DFT results

Task: estimate the GGA-PBEsol result for the (10-10) surface of Al5GaAs6 (P31m) (6.1 Å film).
Answer: ionization potential 5.46 eV

Task: estimate the GGA-PBEsol result for the Heusler FeRu₂Sn(110) surface (6.5 Å slab).
Answer: density of states within about 0.2 eV of the Fermi level 1.075 states/eV per atom, spin polarisation near the Fermi level 11.66 % and largest spin moment on one atom 2.922 μB

Q: What does DFT-LDA give for the (10-10) surface of MnZnSe2 (P-3m1) (13.0 Å film) (remark: doubtful: it includes the strain energy of another functional's geometry)?
A: The surface energy is 0.63 J/m².

Task: estimate the r²SCAN result for CdGeO₇SiSn (P1).
Answer: density 5.363 g/cm³, mean distance to the nearest neighbour 1.757 Å, lattice constant a 4.758 Å, lattice constant b 5.486 Å, lattice constant c 5.522 Å and mean distance from Ge to its 4 nearest neighbours 1.751 Å

Task: estimate the GGA-PBEsol result for the CN₂Ta₃(010) surface (Amm2) (4.6 Å slab).
Answer: mean distance to the nearest neighbour 2.016 Å, distance between the film's outermost nuclei 3.497 Å and shortest distance between two atoms 1.991 Å

Q: What does r2SCAN+D3(BJ) give for ordered HfS₁.₅Se₀.₅ (Cm)?
A: The mean spacing of the layers is 5.987 Å.

Q: What does r2SCAN+D3(BJ) give for a two-dimensional structure of alpha-HgI₂ (P4₂/nmc) (3 layers thick)?
A: The theoretical band gap is 1.73 eV.
Measurements on bulk HgI2 (red tetragonal, P42/nmc) find a band gap of 2.1 eV (300 K).

Task: estimate the GGA-PBEsol result for ordered ZnSi₀.₅Ge₀.₅As₂ (I4̄) (remark: doubtful).
Answer: mean electron mass 0.05 electron masses

Q: What does GGA-PBE give for ordered In₀.₆Ga₀.₄P (Imm2)?
A: The energy of formation is -0.29 eV per atom.

Q: What does vdW-DF-C09 give for substitutional In on the Mn site (InMn) in wolframite-type MnMoO₄ (P2/c) (site fraction 1/4) (remark: not the ground state)?
A: The net spin moment of the cell is 14 μB and the largest spin moment on one atom is 4.179 μB.

Task: estimate the GGA-PBE result for the (11-20) surface of LaYO3 (P-3m1) (5.7 Å film).
Answer: electron affinity 0.80 eV

Q: What does DFT-LDA give for Pb₂Pd (I4/mcm)?
A: The volume is 22.6 Å³ per atom.
Experiment gives Pb2Pd (I4/mcm) a volume of 22.95 Å³/atom (diffraction).

Q: What does r²SCAN give for BaEuSi₄ (P3̄m1)?
A: The density of states within about 0.4 eV of the Fermi level is 0.598 states/eV per atom, the spin polarisation near the Fermi level is 47.83 % and the largest spin moment on one atom is 6.733 μB.

Q: What does DFT-LDA give for a two-dimensional structure of GeSb₂SeTe₃ (R3m) (1 ML)?
A: The cleavage energy is 0.33 J/m².

Task: estimate the r²SCAN result for LuO₃Y (P3m1).
Answer: hole mass (harmonic mean over directions) 0.940 m_e

Task: estimate the PBE+D3 result for substitutional C on the N site (CN) in As₂In₃N (P3m1) (site fraction 1/4).
Answer: density of states within about 0.4 eV of the Fermi level 0.153 states/eV per atom

Q: What does GGA-PBEsol give for the ordered Hf₀.₅Zr₀.₅O₂(010) surface (Pc) (5.0 Å slab)?
A: The ionization potential is 7.25 eV.

Task: estimate the r2SCAN+D3(BJ) result for a sheet of Ga2TeSe (R3m) (1 layer) (remark: doubtful).
Answer: ionization potential 5.30 eV

Q: What does mBJ give for a neutral missing Sn atom (VSn) (site 2 of 2) in ordered Sn₀.₇₅Ge₀.₂₅O₂ (Cmmm) (periodic cell with 24 atoms)?
A: The net spin moment of the cell is 4 μB and the largest spin moment on one atom is 0.623 μB.

Task: estimate the GGA-PBEsol result for Si substituting for In (site 6 of 6) in In2PAs (Pm) (1 in 12).
Answer: theoretical gap between filled and empty levels 0.000 eV

Q: What does MACE-MPA-0 (machine-learned potential) give for the O₅Ta₂(010) surface (Cmmm) (12.9 Å slab)?
A: The surface energy is 0.69 J/m².

Q: What does GGA-PBEsol give for a neutral Pd-on-Pt antisite in PtPdSi2 (Pmn21) (32-atom cell, from the pure elements) (remark: doubtful: it includes the strain energy of another functional's geometry)?
A: The defect formation energy is 0.27 eV.

Q: What does DFT-LDA give for substitutional O on the N site (ON) (site 1 of 3) in CN₃Zr₆ (R3) (site fraction 1/9)?
A: The density of states within about 0.4 eV of the Fermi level is 0.513 states/eV per atom.

Q: What does AM05 give for PdAu (R-3m)?
A: The density of states within about 0.2 eV of the Fermi level is 0.647 states/eV per atom and the mean Fermi velocity is 5.171 10⁵ m/s.

Task: estimate the SevenNet-0 (machine-learned potential) result for a neutral missing Ru atom (VRu) (site 2 of 2) in IrO₈Ru₃ (C2/m) (24 atoms per supercell, pure elements as reference).
Answer: defect formation energy 3.33 eV

Task: estimate the HSEsol result for BiSbSnTe₄ (R3m).
Answer: theoretical band gap 0.45 eV

Q: What does PET-OMat-S (machine-learned potential) give for substitutional Te on the Sb site (TeSb) in ordered InP₀.₅As₀.₂₅Sb₀.₂₅ (P1) (site fraction 1/4)?
A: The substitution energy is -0.53 eV.

Q: What does AM05 give for a neutral Bi-on-W antisite defect (BiW) in AlBiW (I4mm) (periodic cell with 27 atoms)?
A: The density of states within about 0.4 eV of the Fermi level is 0.388 states/eV per atom.

Task: estimate the GGA-PBE result for the CuNaO₂(010) surface (C2/m) (8.3 Å slab).
Answer: ionization potential 4.14 eV

Q: What does PBE+D3(BJ) give for the AgAu(010) surface (Pmmn) (10.1 Å slab) (remark: doubtful: it includes the strain energy of another functional's geometry)?
A: The surface energy is 1.54 J/m².

Task: estimate the PBE+D3(BJ) result for the ordered AlP₀.₅As₀.₂₅Sb₀.₂₅(112̄0) surface (R3m) (8.0 Å slab).
Answer: ionization potential 5.20 eV

Q: What does GGA-PBE give for the (001) surface of B20 RhGe (P213) (9.7 Å film)?
A: The work function is 4.47 eV.